Calculated properties

When Ba$_{3}$Cd$_{2}$O$_{3}$Se$_{2}$ (R3m) is calculated with HSE06 hybrid DFT, the calculated band gap is 2.80 eV. When KPd$_{2}$Te$_{3}$ (R$\bar{3}$m) is calculated with r2SCAN meta-GGA, the calculated band gap is 0.30 eV. We ran r2SCAN+rVV10 on CeWO3N (Cc) and found that its calculated band gap is 0.63 eV. We ran HSE06 hybrid DFT on CsK$_{2}$Ag$_{3}$Sb$_{2}$ (R$\bar{3}$m) and found that its calculated band gap is 1.71 eV. We ran GGA-PBE on CaPd$_{2}$In (Fm$\bar{3}$m) and found that its calculated band gap is 0.00 eV. As measured, ZnGeN2 (Pna21) has a band gap of 3.2 eV. We ran HSE06 hybrid DFT on ZnGeN2 (I-42d) and found that its calculated band gap is 3.02 eV. When RbPbF$_{3}$ (P2$_{1}$3) is calculated with HSE06 hybrid DFT, the calculated band gap is 5.46 eV. In experiments on Li3AlP2 (orthorhombic, Cmce), the band gap is 2.75 eV (approximate value). When Li3AlP2 (I-42d) is calculated with HSE06 hybrid DFT, the calculated band gap is 2.12 eV. Experiment gives Rb2LiVO4 (Cmc21) an optical gap of 3.8 eV (at an unstated temperature, by diffuse reflectance, on a polycrystalline sample). We ran HSE06 hybrid DFT on Rb$_{2}$LiVO$_{4}$ (Cmc2$_{1}$) and found that its calculated band gap is 5.62 eV. When Ag$_{2}$HgO$_{2}$ (C2/c) is calculated with HSE06 hybrid DFT, the calculated band gap is 1.00 eV. When ordered Sn$_{0.5}$Ge$_{0.5}$Se$_{0.5}$S$_{0.5}$ (P6$_{3}$mc) is calculated with r2SCAN+rVV10, the calculated band gap is 0.00 eV. When Cs$_{4}$BiSbCl$_{12}$ (R$\bar{3}$m) is calculated with HSE06 hybrid DFT, the calculated band gap is 0.77 eV.